Calculated properties

We ran PBE+D3 on Na1 O5 V2 [Pmmn] and found that its lattice parameter a is 3.597 Å, its b is 11.276 Å and its c-axis lattice parameter is 4.790 Å. Experiment gives it a = 11.316, b = 3.611, c = 4.797 Å (alpha' high-temperature orthorhombic, 300 K, X-ray diffraction, on the paper's own axes).